When Ge1 K2 Mg1 Te4 (space group I-42m, no. 121) is calculated with r2SCAN+rVV10, the bulk modulus B is 22 GPa.
We ran r2SCAN+U on Sr2CoWO6 (space group P21/c) and found that its bulk modulus B is 149 GPa.
When Cr3 Fe3 Li4 O16 V2 (space group P-1, no. 2) is calculated with r2SCAN+U, the bulk modulus B is 122 GPa.
When Ba7 Bi2 K1 Sb1 Te3 (space group P1, no. 1) is calculated with r2SCAN+rVV10, the bulk modulus B is 28 GPa.
When Ca1 Ir1 (space group I41/amd, no. 141) is calculated with DFT (r2SCAN), the bulk modulus B is 88 GPa.
We ran DFT (r2SCAN) on Ga1 Po2 Rb1 (space group C2/c, no. 15) and found that its bulk modulus B is 15 GPa.
When β-AgAlO2 is calculated with DFT (r2SCAN), the bulk modulus B is 122 GPa.
Measurements on YBO3 (C2/c) find a bulk modulus of 164 GPa (monoclinic pseudo-vaterite, high-pressure powder XRD). We ran DFT (r2SCAN) on high-temperature YBO3 (space group C2/c) and found that its bulk modulus B is 123 GPa.
When Al2 Mg1 O8 V3 (space group R-3m, no. 166) is calculated with DFT (r2SCAN), the bulk modulus B is 209 GPa.
When Zr4Ta9C11 (space group P-3m1) is calculated with DFT (r2SCAN), the bulk modulus B is 281 GPa.
When B2 Cs1 Ga2 K1 O7 (space group C2221, no. 20) is calculated with DFT (r2SCAN), the bulk modulus B is 30 GPa.
We ran DFT (r2SCAN) on Mg3 N4 W1 (space group Pm, no. 6) and found that its bulk modulus B is 133 GPa.
When B1 Ba1 Be12 (space group Fm-3c, no. 226) is calculated with DFT (r2SCAN), the bulk modulus B is 96 GPa.
We ran r2SCAN+U on CuBO2 (space group I-42d) and found that its bulk modulus B is 223 GPa.
We ran r2SCAN+rVV10 on O6 Tl2 W1 (space group P2/c, no. 13) and found that its bulk modulus B is 105 GPa.
When BaV8O21 (space group P-1) is calculated with DFT (r2SCAN), the bulk modulus B is 68 GPa.
When Co1 Ga2 Ir1 (space group Fm-3m, no. 225) (no spin) is calculated with r2SCAN+rVV10, the bulk modulus B is 228 GPa.
When Ca2 Cd1 Hg3 O6 (space group P63/mcm, no. 193) is calculated with DFT (r2SCAN), the bulk modulus B is 81 GPa.
When Hf2Co3Ni (space group R-3m) is calculated with DFT (r2SCAN), the bulk modulus B is 177 GPa.
When KAu4In2 (space group I4/mmm) is calculated with DFT (r2SCAN), the bulk modulus B is 71 GPa.
We ran r2SCAN+rVV10 on ThNi3 (space group R-3m) and found that its bulk modulus B is 158 GPa.
When HgZn3Te4 (space group P-43m) is calculated with r2SCAN+rVV10, the bulk modulus B is 50 GPa.
When Pt1 Zn3 (space group I4/mmm, no. 139) is calculated with DFT (r2SCAN), the bulk modulus B is 149 GPa.
When In4 Se3 (space group R-3m, no. 166) is calculated with r2SCAN+rVV10, the bulk modulus B is 46 GPa.